DFT results

GGA-PBEsol run on Ac2YTl3Te6 [C2/m, monoclinic] finished: lowest zone-centre optic mode frequency (negative when imaginary) = 32.33 cm⁻¹
HSE06 hybrid DFT run on YAu2As2 [P-3m1, trigonal] finished: mean atomic volume = 21.4 Å3/atom
HSE06 hybrid DFT run on Ca4PAsI2 [P2/m, monoclinic] finished: θD^el = 258.2 K
HSE06 hybrid DFT run on Ga2Al2NP3 [C2, monoclinic] finished: average electron effective mass = 0.24 m_0
r2SCAN meta-GGA run on Ti2AlN MAX phase, -2% strain applied along the [1-100] axis finished: lowest zone-centre optic mode frequency (negative when imaginary) = 108.1 cm⁻¹
GGA-PBEsol run on SrYRu2Ge2 [P4mm, tetragonal] finished: bulk modulus K = 63 GPa
MACE-MPA-0 (machine-learned potential) run on Be2ZnCdSe4 [Pm, monoclinic] finished: mean atomic volume = 21.7 Å3/atom
TASK run on aluminum orthoarsenate [Fd-3m, cubic] finished: hole effective mass (harmonic mean over directions) = 2.547 m_0
GGA-PBEsol run on magnesium boronitride [P6_3/mmc, hexagonal], +0.8% equibiaxial strain in (10-10) finished: mean atomic volume = 12.5 Å3/atom; vs measured: unstrained Mg3BN3 (P63/mmc): volume 12.46 Å³/atom (diffraction)
PET-OMat-S (machine-learned potential) run on magnesium hafnate [R3c, rhombohedral] finished: lattice thermal conductivity at room temperature, averaged over x, y and z = 10.04 W/m·K, phonon thermal conductivity κph in the plane normal to c at room temperature = 9.664 W/m·K, c-axis phonon thermal conductivity κph at room temperature = 10.80 W/m·K, direction-averaged lattice contribution to the thermal conductivity at room temperature with every element isotopically pure = 10.11 W/m·K
HSE06 hybrid DFT run on ordered Mg0.25Zn0.75O [R-3m, rhombohedral] finished: calculated direct gap Eg,dir = 3.405 eV; vs measured: Mg0.25Zn0.75O (alloy, wurtzite, P63mc): band gap 3.8 eV (film, 300 K, optical absorption)
LAK run on CaYS2 [P4/mmm, tetragonal] finished: mean atomic volume = 22.3 Å3/atom
DFT-LDA run on Cd5ZnS3Se3 [R3, rhombohedral] (remark: doubtful: it includes the strain energy of another functional's geometry) finished: heat of formation = -0.61 eV/atom
HSE06 hybrid DFT run on ordered Mg1.75Zn0.25Sn [P-43m, cubic] finished: Poisson's ratio (Voigt–Reuss–Hill average) = 0.237, polycrystalline longitudinal elastic wave velocity vl = 4.652 km/s, isotropic aggregate VS = 2.730 km/s, θD^el = 306.7 K
GGA-PBEsol run on half-Heusler titanium nickel stannide finished: calculated direct gap Eg,dir = 1.188 eV
r2SCAN meta-GGA run on gallium mononitride, +3% equibiaxial strain in (11-20) finished: mean atomic volume = 11.9 Å3/atom; vs measured: unstrained GaN (P63mc): volume 11.52 Å³/atom (diffraction)